Computed values

crystal	space group	case	method	remark	result	measured
trigonal ordered MoS0.5Se1.5	P-3m1, no. 164	-1.5% biaxial strain parallel to (0001)	GFN1-xTB (tight binding)	doubtful: it relaxed to a cell whose proportions differ from the given one's by over 8%	harmonic mean of the directional hole effective masses 1.096 m0; energy difference ΔE with respect to the unstrained lattice 4.544 meV/atom; average of the two in-plane principal stresses (tension taken as positive) -2.537 GPa	-
trigonal ScGe2SbTe5	P3m1, no. 156	+1% biaxial (10-10) strain at constant perpendicular cell length	LDA	-	calculated minimum direct energy gap 0.459 eV	-
trigonal InGa4AlN6	P3m1, no. 156	-	PBE	-	calculated energy band gap 0.78 eV	-
hexagonal CaZnO2	P-6m2, no. 187	-	r2SCAN	-	V/N 13.9 Å^3/atom	-
orthorhombic Zn3PSb	Pmm2, no. 25	-1.2% biaxial strain parallel to (001)	PBEsol	-	D(E) averaged from about 0.2 eV below to about 0.2 eV above E_F 0.183 states/eV per atom; average of the two in-plane principal stresses (tension taken as positive) -1.250 GPa	-
orthorhombic NbVN2	Pmm2, no. 25	+1.6% biaxial strain parallel to (001)	PBE	without LO-TO splitting	top zone-centre optical mode 603 cm^-1	-
rhombohedral ordered In0.75Ga0.25P	R3m, no. 160	-	PBEsol	-	V/N 24.1 Å^3/atom	-
tetragonal Mn2Sb	P4/nmm, no. 129	-	LDA	-	magnetization M 0.00 Bohr magnetons per atom	saturation moment per atom = 0.627 μB (0 K, absolute saturation)
hexagonal CoSn	P63/mmc, no. 194	-	PBE	-	mass per unit volume 8.416 g/cm³; mean distance to the closest neighbouring atom 2.551 Å; unit cell dimension a 4.059 Å; lattice constant c 4.913 Å; Co-site bond length averaged over the 8 nearest neighbours 2.598 Å	-
trigonal In2BAsBi2	P3m1, no. 156	at p = 2 GPa	PBEsol	-	unit cell dimension a 4.185 Å; lattice constant c 10.85 Å; mass per unit volume 7.398 g/cm³; mean distance to the closest neighbouring atom 2.472 Å; B-site bond length averaged over the 4 nearest neighbours 2.399 Å	-
rhombohedral TiWNi3Al3	R3m, no. 160	-	SevenNet-l3i5 (machine-learned potential)	-	G_VRH 46.33 GPa; VRH-averaged elastic modulus E 127.5 GPa; C11 268.9 GPa; C12 181.4 GPa; C13 93.55 GPa; C33 275.5 GPa	-
trigonal NbWS2Se2	P3m1, no. 156	-	PBE+D3(BJ)	-	E_f -0.86 eV per atom	-
rhombohedral Lu2ScAlO6	R-3, no. 148	shear strain of +1.5% between the [1-100] and [0001] directions	PET-OMAD-S (machine-learned potential)	-	energy difference ΔE with respect to the unstrained lattice 0.401 meV/atom; shear stress σ_s 0.788 GPa	-
PbTeO3	P21/m	-	PBEsol	-	calculated energy band gap 2.22 eV	-
tetragonal ordered PbZr0.5Ti0.5O3	I4mm, no. 107	-	PBEsol	doubtful	CBM effective mass 0.82 m0	-
rhombohedral Sc2AlRuO6	R3, no. 146	-	rSCAN	-	D(E) averaged from about 0.2 eV below to about 0.2 eV above E_F 0.514 states/eV per atom; electron spin polarization in an energy window around E_F -99.96 %; largest atomic spin magnetic moment 0.774 μ_B	-
monoclinic ordered TaMoS2.5Se1.5	Pm, no. 6	shear strain of +1.5% between the [100] and [010] directions	LDA	doubtful	D(E) averaged from about 0.4 eV below to about 0.4 eV above E_F 0.465 states/eV per atom	-
CdSiO3	Imm2	-	PBEsol	-	CBM effective mass 0.28 m0	-
tetragonal FeCoNi	I4mm, no. 107	-	PBE	-	unit cell dimension a 2.490 Å; lattice constant c 10.83 Å; mass per unit volume 8.580 g/cm³; mean distance to the closest neighbouring atom 2.487 Å; shortest center-to-vertex distance in the Fe coordination polyhedron 2.490 Å; maximum distance from Fe to its first-shell neighbors 2.545 Å	-
triclinic V2O5	P-1, no. 2	-	PBE+D3(BJ)	-	V/N 13.3 Å^3/atom	V2O5 (Pmmn): volume = 12.91 Å³/atom (diffraction)
orthorhombic ordered In0.25Ga0.5Al0.25Sb	Pmm2, no. 25	-0.8% biaxial strain parallel to (001)	r2SCAN	-	V/N 30.2 Å^3/atom	-
NaNbSeS	P-6m2	-	LDA	-	unit cell dimension a 3.417 Å; lattice constant c 14.37 Å; mass per unit volume 5.186 g/cm³; mean distance to the closest neighbouring atom 2.591 Å	-
tetragonal SrTi2HfO6	P4/mmm, no. 123	-	PBEsol	-	mass per unit volume 6.710 g/cm³; mean distance to the closest neighbouring atom 2.053 Å; unit cell dimension a 3.855 Å; lattice constant c 7.623 Å; Hf-site bond length averaged over the 12 nearest neighbours 2.606 Å	-
MoReSe4	-	free-standing 2D crystal	LDA	-	electron work function 4.54 eV	-